{"formula": "Hf2WTiO8", "sg": "Pm", "case": "-0.8% biaxial strain in the (001) plane", "xc": "DFT-r2SCAN", "calculated bandgap energy [eV]": 0.00}
{"formula": "B1 PbSe", "xc": "GW (G0W0 from PBE)", "calculated bandgap energy [eV]": 0.73, "lab value": "band gap 0.27 eV (powder, diffuse reflectance)"}
{"formula": "SnCs2ICl5", "sg": "I4mm, No. 107", "case": "biaxial ε_∥ = -1.5%, (100) plane", "xc": "HSE06@PBE", "calculated bandgap energy [eV]": 2.59}
{"formula": "BVCSi", "sg": "R3m", "case": "on the lattice of BVCGe", "xc": "DFT (LDA)", "calculated bandgap energy [eV]": 0.00}
{"formula": "MgAu", "sg": "R-3m", "xc": "r2SCAN+rVV10", "calculated bandgap energy [eV]": 0.00}
{"formula": "ZrSe2", "sg": "P21/c, No. 14", "xc": "HSE06@PBE", "calculated bandgap energy [eV]": 1.07, "lab value": "ZrSe2 (P-3m1): band gap 1.18 eV"}
{"formula": "monoclinic WO3", "sg": "P21/c, No. 14", "case": "+1% uniaxial deformation along [010]", "xc": "DFT (LDA)", "calculated bandgap energy [eV]": 1.11, "lab value": "unstrained WO3 (monoclinic, P21/c): band gap 2.8 eV"}
{"formula": "SiSe2", "sg": "C2, No. 5", "case": "biaxial ε_∥ = -1%, (001) plane", "xc": "HSE06@PBE", "calculated bandgap energy [eV]": 2.38, "lab value": "unstrained SiSe2 (phase not stated): band gap 2.4 eV"}
{"formula": "Ag2MgGeTe4", "sg": "I-4, No. 82", "case": "biaxial ε_∥ = -1.6%, (001) plane", "xc": "DFT (LDA)", "calculated bandgap energy [eV]": 0.18}
{"formula": "InKAg2F6", "sg": "Fm-3m, No. 225", "xc": "DFT-r2SCAN", "calculated bandgap energy [eV]": 2.85}
{"formula": "MgGeO2", "sg": "C2/m, No. 12", "xc": "HSE06@PBE", "calculated bandgap energy [eV]": 3.45}
{"formula": "Zr3Si3N8", "sg": "R-3m, No. 166", "xc": "rSCAN", "calculated bandgap energy [eV]": 0.00}